Calculated properties

WMoGeSi3 (space group Pm) (-2% biaxial strain in the (001) plane) was studied in DFT (PBEsol), where its volume equals 13.3 Å³ per atom.
Within LDA+SOC, alpha-SnTe is found to have a volume of 30.5 Å³ per atom. As measured, SnTe (Fm-3m) has a volume of 31.45 Å³/atom (diffraction).
Within DFT-LDA, τ-MnAl (space group P4/mmm) is found to have a volume of 12.3 Å³ per atom.
TaCu (space group C2/m) (-1% isotropic strain within the (010) plane) was studied in optB88-vdW, where its volume equals 15.2 Å³ per atom.
HfNb₂WN₄ (space group Pmm2) (+1.5% isotropic strain within the (001) plane) was studied in DFT (PBEsol), where its volume equals 10.7 Å³ per atom.
Within MEAM (force field), Ti₃Ni₃Al₂ (space group Pm) (ε_[001] = -2%, uniaxial) is found to have a volume of 13.7 Å³ per atom.
Within DFT (PBEsol), B2 PdAl (space group Pm-3m) is found to have a volume of 14.1 Å³ per atom.
β-Si3N4 (space group P63/m) was studied in WC, where its volume equals 10.5 Å³ per atom. Experiment gives it a volume of 10.39 Å³/atom (200 K, diffraction).